formula & space group & system & functional & remark & result & lab value \\
\hline
CdI2-type ZrSe₂ & - & - & r2SCAN meta-GGA & - & lattice parameter a 3.809 Å; unit-cell parameter c 6.418 Å & a = 3.79, c = 6.18 Å (CdI2 type) \\
CsYCdSe₃ & Cmcm, #63 & - & PBE0 & - & lattice parameter a 4.279 Å; cell parameter along the b axis 16.239 Å; unit-cell parameter c 11.170 Å & a = 4.239, b = 15.819, c = 11.064 Å (153 K, diffraction, on the paper's own axes) \\
iridarsenite (IrAs2) & P21/c & on the r2SCAN structure & evGW0 & - & calculated Eg^dir 1.60 eV & - \\
Tl2Cd2(SO4)3 & P213 & - & r2SCAN meta-GGA & - & mean atomic volume 14.8 A^3/atom & volume 14.89 Å³/atom (295 K, diffraction) \\
Ba2BiFeS5 & Pnma & - & r2SCAN meta-GGA & - & lattice parameter a 12.204 Å; cell parameter along the b axis 8.914 Å; unit-cell parameter c 8.983 Å & a = 12.096, b = 8.893, c = 8.824 Å (orthorhombic Pnma, powder, 300 K, synchrotron XRPD Rietveld, on the paper's own axes) \\
marcasite-type FeSe₂ & - & - & LAK & - & ΔHf -0.24 eV per atom & formation enthalpy -108.7 kJ/mol (298 K) \\
CsCuS6 & P-1 & - & B3LYP & it relaxed far from the starting structure & mean atomic volume 45.1 A^3/atom & volume 25.24 Å³/atom (diffraction) \\
zincblende AlSb & - & - & r²SCANh & - & calculated bandgap energy 1.91 eV & band gap 1.6 eV (300 K) \\
perovskite KMgF3 & Pm-3m & - & DFT (PBE) & without LO-TO splitting & highest-frequency Γ mode without LO–TO splitting 420 cm⁻¹ & highest zone-centre phonon 498 cm⁻¹ (cubic perovskite, highest of three infrared-active f1u modes, infrared absorption) \\
rock-salt PbSe & Fm-3m & - & rev-vdW-DF2 & - & bulk modulus 51 GPa & bulk modulus 47.7 GPa (cubic, from single-crystal elastic constants) \\
fergusonite LaNbO₄ & C2/c, #15 & - & PBE0 & - & mean atomic volume 13.9 A^3/atom & volume 13.85 Å³/atom (diffraction) \\
TlCl & Pm-3m & - & HSEsol & - & high-frequency relative permittivity 5.12 & electronic permittivity 4.76 (293 K) \\
chalcanthite (CuSO₄·5H₂O) & - & - & optB86b-vdW & - & spin moment at the Cu site 0.69 Bohr magnetons & - \\
wurtzite ZnO & - & - & r2SCAN meta-GGA & of the electrons alone, at long wavelengths & refraction index 2.09; birefringence 0.0145 & refractive index 2.013 (zincite, at 589 nm), size of the birefringence 0.016 (hexagonal, at 589 nm) \\
MgTe₂O₅ & Pbcn, #60 & - & BLYP & - & calculated Eg^dir 2.48 eV & - \\
LuAg₂ & I4/mmm, #139 & - & RPBE & - & ΔHf -0.30 eV per atom & - \\
chalcopyrite CdSiP₂ & - & - & r2SCAN meta-GGA & - & mean atomic volume 21.2 A^3/atom & - \\
beta-LiGaO₂ & - & - & RPBE & - & bulk modulus 78 GPa & - \\
ferruccite (NaBF4) & Cmcm & - & DFT (PBEsol) & - & ΔHf -2.97 eV per atom & formation enthalpy -1843.5 kJ/mol (298 K) \\
SrSeO₄ & P2₁/c, #14 & r2SCAN-optimized structure & G0W0 from r²SCAN & - & calculated bandgap energy 7.40 eV & - \\
KEuGeS₄ & P2₁, #4 & - & r²SCAN+rVV10 & - & cohesive energy E_coh 4.13 eV per atom & - \\
ZnCr2Se4 & Fd-3m & - & AM05 & - & spin moment at the Cr site 2.78 Bohr magnetons & ordered moment 3 μB (for Cr, 4.2 K) \\
HoPO4 & I41/amd & - & HSEsol & without LO-TO splitting & highest-frequency Γ mode without LO–TO splitting 1095 cm⁻¹ & highest zone-centre phonon 1057 cm⁻¹ (Raman) \\
delafossite CuFeO2 & R-3m & - & r²SCAN+D4 & without LO-TO splitting & highest-frequency Γ mode without LO–TO splitting 682 cm⁻¹ & highest zone-centre phonon 692 cm⁻¹ (delafossite 3R rhombohedral, single crystal, 300 K, polarized micro-Raman) \\